Calculated properties

We ran PET-OMAD-S (machine-learned potential) on the Lu-Ir-Al compound LuIrAl (P-62m, hexagonal) (-3.6% biaxial strain parallel to (0001), zero out-of-plane strain) and found that its elastic strain energy is 42.53 meV per atom and its mean biaxial stress (tension positive) is -11.54 GPa. When NbInF3 (Pm-3m) is calculated with r2SCAN meta-GGA, the enthalpy of formation is -1.85 eV per atom. We ran rVV10 on C10H7Sb3 (P-1, triclinic) (under an applied pressure of 3 GPa) and found that its softest optical mode frequency at q = 0 (negative if unstable) is 23.82 cm⁻¹. We ran DFT (PBEsol) on the cadmium germanide Cd8Ge (I4/mmm, tetragonal) and found that its volume is 20.8 Å^3/atom. When La4Y2Ge3Se3 (C2/m, monoclinic) is calculated with r2SCAN meta-GGA, the Ge-site bond length averaged over the 6 nearest neighbours is 3.004 Å. We ran RPA@r2SCAN on the niobium aluminum fluoride NbAlF3 (Pm-3m, cubic) and found that its enthalpy of formation is -1.55 eV per atom. When the potassium lithium manganese chloride KLiMnCl6 (P312, trigonal) is calculated with r2SCAN+rVV10, the volume is 25.3 Å^3/atom. When CaRuSi3 (Cmmm) is calculated with HSE06 hybrid DFT, the volume is 18.0 Å^3/atom. We ran SevenNet-0 (machine-learned potential) on the Y-Sn compound Y5Sn3 (P6_3/mcm, hexagonal) and found that its enthalpy of formation is -0.78 eV per atom. In experiments on it, the formation enthalpy is -582.4 kJ/mol (calorimetry). We ran HSE06 hybrid DFT on the strontium tantalum zirconium oxide Sr3Ta2ZrO9 (P-3m1, trigonal) and found that its second-order elastic constant C33 is 266.1 GPa, its second-order elastic constant C44 is 116.0 GPa, its ν_VRH is 0.309, its longitudinal wave velocity of the polycrystalline aggregate is 6.494 km s⁻¹, its S-wave velocity of the polycrystalline material is 3.415 km s⁻¹ and its Debye temperature from elastic constants is 478.6 K. We ran DFT (PBEsol) on lanthanum tantalate (Pbca, orthorhombic) (+2.4% biaxial strain parallel to (001), zero out-of-plane strain) and found that its hole effective mass m_h* harmonically averaged over directions is 1.012 m₀, its elastic strain energy is 18.62 meV per atom and its mean biaxial stress (tension positive) is 8.283 GPa. When Ti2TeSe6 (C2/m, monoclinic) is calculated with r2SCAN+rVV10, the volume is 24.7 Å^3/atom. When the lanthanum iron silicide LaFeSi3 (I4mm, tetragonal) (-4.5% uniaxial deformation along [110]) is calculated with MACE-MPA-0 (machine-learned potential), the elastic strain energy is 17.98 meV per atom and the uniaxial stress σ (positive in tension) is -7.755 GPa. We ran WC on cubic Laves phase HfNi2 and found that its density of states N(E) averaged over approximately E_F ± 0.2 eV is 0.650 states/eV per atom. We ran mBEEF on MgNa2SiSe4 (I-42m, tetragonal) and found that its enthalpy of formation is -1.02 eV per atom. We ran DFT-LDA on the Pt-Ag compound Pt5Ag (P4/mmm, tetragonal) (+1.6% biaxial strain parallel to (100), zero out-of-plane strain) and found that its density of states N(E) averaged over approximately E_F ± 0.2 eV is 1.438 states/eV per atom, its elastic strain energy is 13.30 meV per atom and its mean biaxial stress (tension positive) is 8.434 GPa. When the gold aluminum sulfide AuAlS2 (P4_2/m, tetragonal) is calculated with RPA@r2SCAN, the enthalpy of formation is -0.85 eV per atom. When ordered Hg0.5Zn0.5Se0.25Te0.75 (P3m1, trigonal) is calculated with PBE0, the calculated lowest direct band-gap energy E_dir is 0.956 eV. When Mn5In (Cmmm) is calculated with DFT-LDA, the total magnetic moment per atom is 0.55 μB per atom. When the gallium aluminum arsenide Ga2AlAs3 (Cmc2_1, orthorhombic) (Cmc21 ordering, 44% unlike pairs) is calculated with DFT (PBEsol), the volume is 22.8 Å^3/atom. When the rubidium molybdenum sulfide Rb4MoS4 (P-43m, cubic) is calculated with DFT-LDA (remark: doubtful: it includes the strain energy of another functional's geometry), the enthalpy of formation is -0.93 eV per atom. We ran OFR2 on ordered ZrPtSe2.5Te1.5 (Pm, monoclinic) (+1.6% uniaxial deformation along [100]) and found that its density of states N(E) averaged over approximately E_F ± 0.4 eV is 0.256 states/eV per atom. When the Ta-Ti compound TaTi2 (Fd-3m, cubic) is calculated with optB88-vdW, the enthalpy of formation is 0.20 eV per atom. When ordered In0.8Al0.2P0.6Sb0.4 (Imm2, orthorhombic) is calculated with PET-MAD-S 1.6 (machine-learned potential), the softest optical mode frequency at q = 0 (negative if unstable) is 35.22 cm⁻¹. We ran rMS-RPBEl on the magnesium cadmium iodide Mg2CdI6 (C2/m, monoclinic) and found that its calculated bandgap is 2.83 eV. We ran HSE06 hybrid DFT on SrNiGa6 (P4/mmm) and found that its volume is 18.5 Å^3/atom. When strontium arsenide (Fdd2, orthorhombic) is calculated with r2SCAN meta-GGA, the bulk elastic modulus is 30 GPa. We ran DFT (PBEsol) on kyanite (Al2SiO5) and found that its effective mass of electrons is 0.40 m₀. When ordered MgS0.5Se0.25Te0.25 (P3m1, trigonal) is calculated with DFT (PBEsol), the second-order elastic constant C13 is 36.26 GPa, the second-order elastic constant C33 is 65.49 GPa, the second-order elastic constant C44 is 12.97 GPa, the ν_VRH is 0.363, the longitudinal wave velocity of the polycrystalline aggregate is 4.763 km s⁻¹ and the S-wave velocity of the polycrystalline material is 2.206 km s⁻¹. When diyttrium carbide electride (+3.38% shear, axes [11-20] and [0001]) is calculated with vdW-DF-C09, the density of states N(E) averaged over approximately E_F ± 0.2 eV is 0.921 states/eV per atom, the mean carrier speed at the Fermi energy is 2.264 10⁵ m/s, the elastic strain energy is 1.010 meV per atom and the tangential stress is 0.432 GPa. When tin ditelluride (P6_3mc, hexagonal) is calculated with r2SCAN+rVV10, the enthalpy of formation is -0.15 eV per atom. When CH4N2Se (Pmc2_1, orthorhombic) (+1.8% shear, axes [100] and [001]) is calculated with HSE06+D3, the effective mass of electrons is 1.77 m₀.